First-principles data

Within r2SCAN meta-GGA, erlichmanite (OsS2) (remark: without LO-TO splitting) is found to have a highest Γ-point phonon frequency of 460 1/cm.
Co2NiPd (space group P-6m2) was studied in DFT (PBE), where its Drude plasma energy ħω_p along the c axis equals 5.206 eV, its product of resistivity and electron mean free path, averaged over directions equals 6.941 10⁻¹⁶ Ω m², its resistivity–mean free path product in the basal plane equals 5.928 10⁻¹⁶ Ω m² and its ρλ along the c-axis equals 10.55 10⁻¹⁶ Ω m².
Within DFT (PBEsol), LiLaTi2O6 (space group I-42m) is found to have a volume per atom of 11.1 Å^3/atom.
Co3PtSi4 (space group R3) was studied in MACE-MPA-0 (machine-learned potential), where its enthalpy of formation equals -0.52 eV/atom.
Within r2SCAN meta-GGA, B11 AgZr is found to have a D(E) averaged from about 0.2 eV below to about 0.2 eV above EF of 0.540 states/eV per atom and an average vF of 5.066 10⁵ m/s.
GeMgN2 (space group R-3m) (-2% equibiaxial strain in (0001)) was studied in DFT (PBEsol), where its calculated lowest direct band-gap energy E_dir equals 3.039 eV. Measurements on GeMgN2 (Pna21) find a band gap of 4.28 eV (film, optical transmittance).
Within Stillinger-Weber (force field), Cd3HgTe5Zn (space group Cm) (remark: without LO-TO splitting) is found to have a highest Γ-point phonon frequency of 257 1/cm.
BaO6SrTi2 (space group P4/mmm) (+3.6% equibiaxial strain in (110)) was studied in DFT-LDA, where its harmonic average of the effective mass of holes over crystal directions equals 1.164 m_0.
In2GaAlO6 (space group Cm) was studied in DFT (PBE) (remark: doubtful: it includes the strain energy of another functional's geometry), where its enthalpy of formation equals -1.81 eV/atom.
Within DFT (PBEsol), As3Ga2In (space group I-4m2) (+1.6% equibiaxial strain in (001)) is found to have an energy relative to the unstrained structure of 3.472 meV atom⁻¹ and a ⟨σ∥⟩ (tension positive) of 1.432 GPa.
Within HSE06@PBE, AsCa2Cl (space group P3m1) ((0001)-plane biaxial strain: +3%, cell clamped out of plane) is found to have a calculated VBM–CBM gap of 2.41 eV.
CoNi2RuSi8 (space group P2/m) was studied in MS2, where its volume per atom equals 13.3 Å^3/atom.